* BiSbSe₃, isolated sheet: DFT-PBEsol electron affinity 5.01 eV
* Cu3Au-type Pt₃Pb: rVV10 (remark: doubtful) average vF 2.860 10⁵ m/s
* wurtz-stannite Li₂CdSnS₄, +3% biaxial strain in the (010) plane: DFT-PBEsol effective mass of electrons 0.25 m_e
* Zr₂VRu₃Si₃ (Amm2), -1% biaxial strain in the (001) plane: DFT-PBEsol largest V–ligand distance in the first coordination shell 3.002 Å, lattice strain perpendicular to the (001) planes 0.824 %
* 4H-ZnS: SevenNet-l3i5 (machine-learned potential) cell volume per atom 20.3 Å³ per atom; vs experiment: volume 19.81 Å³/atom (4-layer polytype, diffraction)
* MnNi (Amm2), +3% uniaxial strain along [010], other dimensions held: DFT (LDA) magnetic moment per atom 0.00 μB per atom
* ordered Sc₀.₅Ga₀.₅N (R3̄m): PET-OMAD-S (machine-learned potential) energy relative to the ordered P3̄m1 structure 2.419 meV/atom
* PbAl₂SnO₆ (P3̄m1): DFT (LDA) (remark: doubtful: it includes the strain energy of another functional's geometry) formation energy from the elements -2.24 eV per atom